DFT results

Crystal & Symmetry & Case & Functional & Remark & Electron effective mass [m_e] & measured \\
\hline
Sn4PtS10 & P-3m1 & - & LDA & - & 0.46 & - \\
SnGe5N8 & R-3m & -1.6% biaxial strain in the (11-20) plane & r2SCAN & - & 0.23 & - \\
WMoSe₄ & - & 2D sheet, +1.5% uniaxial strain along the shortest lattice vector & PBE & - & 0.43 & - \\
Ta2O5 & Pmm2 & +1.5% shear strain between [001] and [100] & PBE & - & 0.58 & - \\
In₂Al₅AsSb₄P₂ & Cm & under uniaxial strain of +1% in the [100] direction & r2SCAN & doubtful & 0.16 & - \\
AlB₅N₄P₂ & Cm & - & LDA & - & 0.96 & - \\
MgAl₂HfO₆ & R32 & - & PBEsol & - & 0.47 & - \\
CdHgPCl & Pmm2 & (010) biaxial strain, ε = +2.4% & PBEsol+D3 & - & 0.18 & - \\
Mg₂ZrSiO₆ & R3 & - & PBE & - & 0.97 & - \\
Pb₂LaTaO₆ & C2/m & fixed Ba₂LaTaO₆ cell & PBE & - & 0.37 & - \\
6H-SiC & P63mc & +1.6% biaxial strain in the (0001) plane, other dimensions held & PBEsol & - & 0.48 & unstrained SiC (6H, P63mc): electron mass = 0.61 m_e \\
SnSiO₄ & Cmmm & sheared by +6.75% between the [001] and [010] axes & r²SCAN+D3(BJ) & - & 0.30 & - \\
Mg₄HgO₅ & Immm & - & PBE+D3 & - & 0.31 & - \\
SnPtS₂Se₂ & C2/m & - & revTPSS & doubtful & 0.46 & - \\
Pb₃WO₅BrCl & Cmcm & (010) biaxial strain, ε = -3% & r²SCAN+SOC & doubtful & 1.78 & - \\
MgZnO₂ & Cm & (010) biaxial strain, ε = -1% & PBEsol & - & 0.26 & - \\
κ-Ga2O3 & Pna21 & - & r²SCAN+SOC & - & 0.26 & Ga2O3 (beta, monoclinic, C2/m): electron mass = 0.28 m_e \\
Mg₆ZnS₇ & R3̄m & under uniaxial strain of -0.75% in the [0001] direction & PBE & - & 0.41 & - \\
Cs₂Tl₂I₃Cl₃ & R3m & +1% equibiaxial strain in (0001), other strain components zero & PBEsol & doubtful & 0.26 & - \\
K₄Cl₃Br & Pmmm & (010) biaxial strain, ε = -1.2% & LAK & - & 0.38 & - \\
MgTa2O6 & P42/mnm & +1.6% uniaxial strain along [001], other dimensions held & PBE & doubtful: the k-points may have missed a band edge, or a crossing of bands & 1.35 & - \\
Al₂PAs & P3m1 & under uniaxial strain of +2% in the [0001] direction & RPBE & - & 0.35 & - \\
Zr₃Cl₄F₂ & - & 2D sheet, uniaxially strained in-plane by +1.5%, normal to a shortest lattice vector, remaining dimensions unchanged & PW91 & doubtful & 1.28 & - \\
MgSnO₂ & P4mm & - & LDA & - & 0.51 & - \\
GeSc₂Se₂Te₂ & I4̄m2 & under uniaxial strain of +1.5% in the [100] direction & PBE & doubtful: the gap is so narrow that the bands may be inverted & 0.33 & - \\
Cs₃Na₂Br₅ & I4/mmm & - & PBE & - & 0.41 & - \\
ZrGeO₄ & P2/c & - & PBEsol & - & 1.58 & - \\
GeSi₉ & Cm & - & LAK & - & 0.28 & - \\
CsAlSiO₄ & P6₃ & - & PBE & - & 0.43 & - \\
LiNbO3-type ZnSnO₃ & - & - & PBE & - & 0.20 & - \\
Sr₂ZrGeO₆ & Amm2 & - & r²SCAN+rVV10 & - & 0.37 & - \\
AgNO2 & Imm2 & +1.2% uniaxial strain along [100] & r²SCAN+D3(BJ) & - & 1.67 & - \\